Calculated properties

* trigonal Ga2AlSb3 (P3m1), biaxially strained by -1.6% in the (0001) plane: PET-OMAD-S (machine-learned potential) mean atomic volume 28.0 A^3/atom
* tetragonal BaSrHfNbO6 (P4/nmm): DFT-PBE mean atomic volume 14.1 A^3/atom
* BaLiTeF (P4/nmm): PET-MAD-S 1.6 (machine-learned potential) mean atomic volume 24.7 A^3/atom
* orthorhombic VMnB4 (Pmmm): PET-OMat-S (machine-learned potential) mean atomic volume 7.7 A^3/atom
* tetragonal Mg2TeS (P-4m2): PET-OMAD-S (machine-learned potential) mean atomic volume 27.5 A^3/atom
* paraelectric LN: DFT (LDA) mean atomic volume 10.3 A^3/atom; vs experiment: volume = 10.29 Å³/atom (diffraction)
* hexagonal Ru5Ni (P-6m2): PET-OMat-S (machine-learned potential) mean atomic volume 13.4 A^3/atom
* cubic rubidium tin bromide (Pm-3m), biaxially strained by +0.5% in the (111) plane: DFT-PBE mean atomic volume 40.8 A^3/atom
* B1 calcium telluride: DFT-r2SCAN mean atomic volume 32.6 A^3/atom; vs experiment: volume = 31.93 Å³/atom (diffraction)
* pyrite-type OsS2 (Pa-3): DFT-PBEsol mean atomic volume 14.7 A^3/atom; vs experiment: volume = 14.79 Å³/atom (diffraction)
* tetragonal GeSi3O8 (P-4m2), under an applied pressure of 6 GPa: rigid-ion Morse (force field) mean atomic volume 17.2 A^3/atom
* rhombohedral InGa2AlSe6 (R3), -1% uniaxial strain parallel to [0001]: DFT (LDA) mean atomic volume 21.4 A^3/atom